When Hf2AlC MAX phase (P63/mmc) is calculated with r²SCAN, the calculated density is 9.934 g/cc, the average nearest-neighbor distance ⟨d_NN⟩ is 2.446 Å, the unit cell dimension a is 3.264 Å, the c-axis length is 14.35 Å and the average distance from the Hf site to its 3 nearest neighbors is 2.260 Å. When it is measured, the density is 9.94 g/cm³ (theoretical density from lattice parameters) and a = 3.276, c = 14.363 Å.

When Sn2SSe3 (P-3m1) (same cell size and shape as Pt2SSe3) is calculated with rVV10, the mean density of states in a window of roughly ±0.4 eV centred on E_F is 0.244 states/eV per atom.

When KNaHfF6 (P312) is calculated with r²SCAN, the computed min. direct gap is 8.138 eV.

When Ag2CuAsTe4 (I-4) is calculated with HISS, the average volume per atom is 29.6 Å3/atom.